Ru2MnAl [Fm-3m] was studied in DFT (r2SCAN), where its interband contribution to ε2 at 3 eV equals 23 and its interband contribution to ε2 at 5 eV equals 7.4. ZrRhPdAu [Pmmm] was studied in DFT (r2SCAN), where its unscreened Drude plasma frequency ħω_p equals 2.63 eV, its minimum unscreened ħω_p over polarizations equals 2.53 eV, its lowest plasmon energy ħω_pl equals 12.24 eV, its solar absorptance of an opaque sample equals 42 %, its daylight transmittance of a 10 nm film equals 8 % and its hyperbolic window width equals 0.00 eV. C12H10ClNO2Ru [P-1] was studied in r2SCAN+rVV10 shifted to the HSE06 gap, where its index of refraction for 589 nm light polarized perpendicular to the bc-plane equals 1.80, its refractive index for 589 nm light polarised at an angle of 45° to the b-axis equals 1.95 and its 589 nm refractive index for polarization 30° off the c-axis equals 2.10. Within DFT (r2SCAN), WNiPt3 [C2/c] is found to have a real part of the dielectric constant at a wavelength of 633 nm of 6.1 and an ε2 at 633 nm of 38. Within DFT (r2SCAN), Ca2MgPt7P3 [I-4m2] is found to have a color coordinate L* of 79, a CIELAB red-green coordinate a* of 2, a b* value of 6 and a chroma C* of 6. C10H10F2N2O4 [P21] was studied in r2SCAN+rVV10, where its number of electrons in occupied 2p states per N atom equals 3.7, its nitrogen 2p band centre (filled states only, valence band top at zero) equals -6.07 eV, its number of electrons in occupied 2p states per F atom equals 5.3 and its fluorine 2p band centre (filled states only, valence band top at zero) equals -5.85 eV. C24H42As2Cl2Pd [P-1] was studied in r2SCAN+rVV10, where its electron effective mass for density of states calculations equals 7.7 mₑ, its conduction band effective density of states Nc at 300 K equals 5.4e+20 per cm³, its energy difference between the first and second conduction bands equals 1.48 eV, its hole DOS effective mass equals 13 mₑ, its Nv at 300 K equals 1.2e+21 per cm³ and its energy offset between the first and second valence bands equals 0.08 eV. Cs3LaNp2Te6 [C2/m] was studied in r2SCAN+rVV10, where its electron effective mass for density of states calculations equals 1.3 mₑ, its conduction band effective density of states Nc at 300 K equals 3.7e+19 per cm³, its energy of the next same-spin conduction band above the lowest conduction band equals 0.10 eV, its mh* equals 5.5 mₑ, its hole DOS effective mass equals 3.2 mₑ and its Nv at 300 K equals 1.4e+20 per cm³. Within hybrid DFT (HSE06), C8H16Br2CuN8O2 [P21/c] is found to have a magnitude of the largest Cu magnetic moment within atomic spheres of 0.65 Bohr magnetons. TaNb2Ga [P4/mmm] was studied in DFT (r2SCAN), where its shear modulus equals 82.9 GPa, its Young's modulus equals 216 GPa, its Poisson's ratio ν equals 0.30, its ρ equals 10.6 g/cc, its bulk modulus B equals 183 GPa and its AU equals 0.14. Within DFT (r2SCAN), ScPdAuSn [F-43m] is found to have a volume of 18.4 Å³/atom. Ta4Ge2C [Pbam] was studied in DFT (r2SCAN), where its color coordinate L* equals 76, its CIELAB red-green coordinate a* equals 1, its b* value equals 2 and its chroma C* equals 2. The Mössbauer hyperfine parameters of 121Sb in LaMgPd4Sb2 [R-3m] was studied in DFT (r2SCAN), where its isomer shift (IS) at the Sb site relative to InSb equals 1.85 mm/s, its Sb Mössbauer quadrupole coupling constant e²qQ equals 1.25 mm/s, its main component Vzz of the EFG tensor at Sb equals -2.86 ×10²¹ V/m² and its (Vxx − Vyy)/Vzz at the Sb site equals 0.00. Within r2SCAN+rVV10, NpO2(SeO3) [P21/m] is found to have a largest spin magnetic moment in an atom-centered sphere of 0.78 Bohr magnetons and an energy difference E_non-AM − EAM between the most stable non-altermagnetic and altermagnetic orders of -0.7 meV per magnetic atom. ZnIrCl6 [C2] was studied in r2SCAN+rVV10, where its main component Vzz of the EFG tensor at Zn equals 0.84 ×10²¹ V/m², its (Vxx − Vyy)/Vzz at the Zn site equals 0.44, its size of the Zn NMR quadrupolar coupling CQ equals 2.47 MHz and its highest nuclear quadrupole resonance frequency of zinc equals 0.716 MHz. Within DFT (r2SCAN), Ca5YMg4 [Pmmm] is found to have a number of electrons in occupied 4d states per Y atom of 2.2 and an Y 4d-band center vs. EF (occupied states) of -0.64 eV. MnAl2Sb2(PO4)6 [P21/c] was studied in r2SCAN+U, where its magnetic moment at the Mn site equals 4.34 Bohr magnetons. Within r2SCAN+rVV10, C14H19BO4 [P21] is found to have an electron effective mass of 6.30 mₑ. TeSO4 [C2/c] was studied in r2SCAN+rVV10, where its enthalpy of formation equals -1.03 eV per atom. SrMn3As3 [P63/m] was studied in DFT (r2SCAN), where its net magnetic moment μ equals 0.00 Bohr magnetons per atom. Within DFT (r2SCAN), Ag5AuSe4 [C2/m] is found to have a worst-axis resistivity scaling figure of merit ρ0 × λ of 138 ×10⁻¹⁶ Ω m². Ba4CeV3O12 [Im-3m] was studied in r2SCAN+U, where its mean local plus induced spin moment per V atom equals 1 Bohr magnetons. Pd8AuP2 [C2/m] was studied in DFT (r2SCAN), where its main component Vzz of the EFG tensor at P equals -1.84 ×10²¹ V/m² and its (Vxx − Vyy)/Vzz at the P site equals 0.70. Within DFT (r2SCAN), YSc3Al4 [Pmma] is found to have a N(EF) of 0.55 per eV per atom. HfRhIrAl [F-43m] was studied in DFT (r2SCAN), where its λ_dip (reflectance) equals 460 nm and its minimum reflectance of the dip equals 31 %. Within DFT (r2SCAN), Hf4S [P2/c] is found to have a ratio of absorption cross-section to particle volume for a small sphere suspended in water at wavelengths of 400 to 700 nm of 14 μm²/μm³ and a ratio of absorption cross-section to particle volume for a small sphere suspended in water at wavelengths of 700 to 1350 nm of 4.1 μm²/μm³. Cs2NaNbI6 [Fm-3m] was studied in r2SCAN+rVV10, where its enthalpy of formation equals -1.24 eV per atom. Within r2SCAN+rVV10, Tl3BiPu3Se8 [R-3m] is found to have a Pu–Se nearest-neighbor distance of 2.88 Å, a Bi–Se nearest-neighbor distance of 2.97 Å and a Tl–Se nearest-neighbor distance of 3.30 Å. Cu6FeGeS8 [F-43m] was studied in hybrid DFT (HSE06), where its calculated band gap equals 0.00 eV. RbCeF4 [Pnma] was studied in r2SCAN+U, where its E_hull equals 0.0 meV/atom and its ρ equals 5.07 g/cc. Experiment gives C3H6N8 (P-1) a volume of 8.57 Å³/atom (150 K, diffraction). Within r2SCAN+rVV10, C3H6N8 [P-1] is found to have a volume of 8.2 Å³/atom. Within DFT (r2SCAN), BiNiIO6 [P-31c] is found to have a number of electrons in occupied 5p states per I atom of 1.4, an iodine 5p band centre (filled states only, valence band top at zero) of -7.29 eV, a number of electrons in occupied 2p states per O atom of 4.9 and an oxygen 2p band centre (filled states only, valence band top at zero) of -3.68 eV.